Computed values

DFT (PBEsol) gives tetragonal Fe5Ni (space group P4/mmm) (ε_[001] = -3%, uniaxial) (remark: not the ground state) a minimum optical phonon frequency ω_min at the Γ point (imaginary modes negative) of 81.61 1/cm.

DFT (PBEsol) predicts that rhombohedral InGa5As6 (space group R3) has an elastic stiffness constant C33 of 143.5 GPa, an elastic stiffness constant C44 of 31.34 GPa, a Poisson's ratio νH in the Hill approximation of 0.255, a theoretical Vickers hardness (Hv, empirical model) of 5.844 GPa, a polycrystalline longitudinal sound velocity of 4.680 km/s and a polycrystalline transverse sound velocity of 2.683 km/s.

HSE06 hybrid DFT predicts that tetragonal Ti2IrSi3 (space group P4/mmm) has a theoretical bandgap energy of 0.00 eV.

DFT-LDA predicts that orthorhombic RbNaAuBi (space group Ama2) has a theoretical smallest valence-to-conduction band gap at the same k-point of 0.660 eV.

DFT-LDA predicts that orthorhombic Hf2Ti2CN3 (space group Pmmm) (remark: doubtful: it includes the strain energy of another functional's geometry) has an E_f of -1.94 eV/atom.

r²SCAN+D3(BJ) gives bismuthinite (bismuth sulphide) (ε_[001] = -0.8%, uniaxial) a theoretical smallest valence-to-conduction band gap at the same k-point of 1.657 eV. When Bi2S3 (Pnma) is measured, the smallest direct gap is 1.7 eV (electrodeposited film).

SG4 predicts that rhombohedral InY4Zn2Al (space group R-3m) has a volume per atom of 23.2 Å³/atom.

r²SCAN+D3(BJ) predicts that monoclinic KRbLi2Cd2O4 (space group Cm) (remark: doubtful: it includes the strain energy of another functional's geometry) has a mixing energy relative to RbLiCdO2 and KLiCdO2 in the P3m1 structure of 4.811 meV/atom.

r2SCAN meta-GGA gives GaAlAsSb (space group R3m) (-3% biaxial strain in the (0001) plane) a strain-induced change in total energy of 20.97 meV/atom and a half-trace of the in-plane stress tensor (compression negative) of -4.452 GPa.

PBEsol+U gives GdVO4 (space group P4/nbm) (-2% uniaxial strain along [110]) a magnetic moment per atom of 1.17 Bohr magnetons per atom.

PET-OMat-S (machine-learned potential) gives tetragonal Ir2Ni2GeSi (space group P4mm) (remark: without LO-TO splitting) a top zone-centre optical mode of 435 1/cm.

DFT (PBEsol) gives hexagonal ScAuGe (space group P63mc) (ε_[11-20] = +1%, uniaxial) (remark: doubtful) a room-temperature resistivity of 55.8 μΩ-cm. In experiments on unstrained ScAuGe (P63mc), the resistivity is 60 μΩ cm (polycrystal, 300 K).

HISS gives hexagonal HfAg2 (space group P6/mmm) a volume per atom of 18.7 Å³/atom.

DD-RSH-CAM gives TlK2InCl4 (space group P2/m) a theoretical bandgap energy of 5.23 eV.

r2SCAN meta-GGA predicts that trigonal Ni3Co4Ge2 (space group P-3m1) (remark: doubtful; without LO-TO splitting) has a top zone-centre optical mode of 273 1/cm.

DFT-LDA predicts that trigonal In2Ga2Sb3As (space group P3m1) has a volume per atom of 29.3 Å³/atom.